{"formula": "Al2Cu5Ga(100)", "sg": "#139", "case": "film thickness 10.5 Å", "xc": "r2SCAN+SOC", "vacuum work function [eV]": 4.77}
{"formula": "AgCu3", "case": "thin film exposing the (110) face, t_film ≈ 8 Å, surface ∥ parent {100}_cubic", "xc": "DFT-PBEsol", "a-axis lattice constant [Å]": 3.783, "lattice parameter b [Å]": 7.107, "average distance from each atom to its closest neighbor [Å]": 2.482, "vertical distance between the top and bottom atoms [Å]": 6.027}
{"formula": "HfRuSi(010)", "sg": "#62", "case": "film thickness 8.1 Å", "xc": "mBEEF", "vacuum work function [eV]": 4.54}
{"formula": "B5PAs3Sb", "sg": "R3m", "case": "(11-20) surface, 6.8 Å film", "xc": "DFT-HSE06", "computed smallest direct gap [eV]": 1.483}
{"formula": "Ni3Sr2(100)", "sg": "#71", "case": "film thickness 8.4 Å", "xc": "DFT-r2SCAN", "computed VBM–CBM gap [eV]": 0.00}
{"formula": "Mg2Si", "sg": "P4/nmm", "case": "(100) surface, 4.1 Å film", "xc": "r2SCAN+rVV10", "average DOS within approximately ±0.2 eV of the Fermi level [states/eV per atom]": 0.097}
{"formula": "NbPt5Pd2", "sg": "I4/mmm", "xc": "DFT-r2SCAN", "a-axis lattice constant [Å]": 3.969, "lattice parameter c [Å]": 15.65}
{"formula": "Ga2S2Te", "sg": "Cc", "xc": "HSEsol", "computed VBM–CBM gap [eV]": 2.58}
{"formula": "Ni9Pb2Ge", "sg": "P-3m1", "xc": "DFT-HSE06", "computed VBM–CBM gap [eV]": 0.00}
{"formula": "Ba3LiO9Ta2", "sg": "#164", "xc": "rMS-RPBEl", "average DOS within approximately ±0.4 eV of the Fermi level [states/eV per atom]": 0.635}
{"formula": "As3BiCl4Te4", "sg": "#8", "xc": "rVV10", "enthalpy of formation [eV per atom]": -0.50}
{"formula": "La2Ni2PSb", "sg": "#187", "case": "Au-for-Ni substitution (Au_Ni) (next to 3 Sb), sublattice concentration 1/8", "xc": "DFT-HSE06", "average DOS within approximately ±0.4 eV of the Fermi level [states/eV per atom]": 0.422}
{"formula": "Ag3Te", "sg": "#139", "xc": "EV93", "computed VBM–CBM gap [eV]": 0.00}
{"formula": "CoGePr(100)", "sg": "#129", "case": "film thickness 4.1 Å", "xc": "DFT-PBEsol", "remark": "doubtful: the cells may be in different spin or electronic states, so their differences needn't come from the stated change", "near-EF spin polarization [%]": 94.77}
{"formula": "CoPt", "sg": "#129", "xc": "PET-OMat-S (machine-learned potential)", "frequency of the lowest Γ-point optical mode (negative values denote imaginary frequencies) [1/cm]": 85.50}
{"formula": "Ca2Cu4MgSi3", "sg": "#115", "case": "Sb-for-Si substitution (Sb_Si) (4-fold site), sublattice concentration 1/12", "xc": "r2SCAN-L", "remark": "doubtful: it includes the strain energy of another functional's geometry", "substitution energy [eV]": -0.55}
{"formula": "CoCu8", "sg": "I4/mmm", "case": "(001) surface, 3.6 Å film", "xc": "r2SCAN+rVV10", "remark": "doubtful: it includes the strain energy of another functional's geometry", "surface energy per unit area [J/m²]": 2.04}
{"formula": "AsHLi2Sr(100)", "sg": "#63", "case": "film thickness 8.4 Å", "xc": "LDA (VWN)", "remark": "doubtful: it includes the strain energy of another functional's geometry", "surface energy per unit area [J/m²]": 0.77}
{"formula": "InPd2Zr3", "sg": "#123", "xc": "PBEsol+DMFT", "largest persistent d-electron local moment in the paramagnet [μB]": 0.020, "instantaneous d-shell moment (maximum over sites) [μB]": 0.796, "quasiparticle mass enhancement 1/Z": 1.008}
{"formula": "Al3Ti2Zn(100)", "sg": "#65", "case": "film thickness 5.8 Å", "xc": "DFT-r2SCAN", "surface energy per unit area [J/m²]": 1.96}
{"formula": "permingeatite (Cu3SbSe4)", "case": "Li-for-Cu substitution (Li_Cu) (site 1 of 2), sublattice concentration 1/12", "xc": "DFT (LDA)", "remark": "doubtful: it includes the strain energy of another functional's geometry", "substitution energy [eV]": -1.77}
{"formula": "CeGe2Ir2(100)", "sg": "#129", "case": "film thickness 4.2 Å", "xc": "DFT-PBEsol", "largest on-site spin moment [μB]": 0.000}
{"formula": "V2IrTe6", "sg": "C2/m", "case": "(100) surface, 9.6 Å film", "xc": "DFT (LDA)", "computed VBM–CBM gap [eV]": 0.00}
{"formula": "BGa2InP4", "sg": "#6", "xc": "GFN1-xTB (tight binding)", "shear modulus (VRH average) [GPa]": 38.26, "Hill Young's modulus EH [GPa]": 99.14, "Ga3BP4–In3BP4 mixing energy (Pmm2 endmembers as reference) [meV atom⁻¹]": -79.75, "Poisson's ratio (Hill)": 0.295, "empirically estimated Vickers hardness [GPa]": 5.777, "longitudinal sound velocity vl (polycrystalline) [km/s]": 5.766}
{"formula": "Mg2Mo3O8", "sg": "P63mc", "xc": "DFT-r2SCAN", "remark": "doubtful: a label or description may not fit the structure that was computed", "a-axis lattice constant [Å]": 5.753, "lattice parameter c [Å]": 10.34, "measured": "a = 5.763, c = 9.877 Å (293 K, diffraction)"}
{"formula": "Li2Na2S7SeV4", "sg": "#8", "xc": "HSE12", "computed VBM–CBM gap [eV]": 0.71}
{"formula": "Ti2Nb2CN3", "sg": "P4mm", "xc": "DFT-PBEsol", "average DOS within approximately ±0.2 eV of the Fermi level [states/eV per atom]": 0.407, "shear modulus (VRH average) [GPa]": 192.4, "Hill Young's modulus EH [GPa]": 478.6, "elastic stiffness constant C11 [GPa]": 556.5, "elastic stiffness constant C12 [GPa]": 247.2, "elastic stiffness constant C13 [GPa]": 123.1}
{"formula": "Ba4Br5P", "sg": "#71", "xc": "DFT-PBEsol", "remark": "doubtful", "hole effective mass mh* harmonically averaged over directions [m0]": 2.350}
{"formula": "TiNiSi-type GePtTi(001)", "case": "film thickness 15.0 Å", "xc": "MACE-MPA-0 (machine-learned potential)", "surface energy per unit area [J/m²]": 1.75}
{"formula": "Be2BiP2SbSn2", "sg": "#1", "xc": "MACE-MPA-0 (machine-learned potential)", "volume per atom [Å³ per atom]": 24.3}
{"formula": "AlIrLiTa(110)", "sg": "#216", "case": "film thickness 19.4 Å", "xc": "DFT-HSE06", "computed VBM–CBM gap [eV]": 0.00}
{"formula": "AuNa2Sn3", "sg": "#194", "xc": "PET-OMat-S (machine-learned potential)", "enthalpy of formation [eV per atom]": -0.29}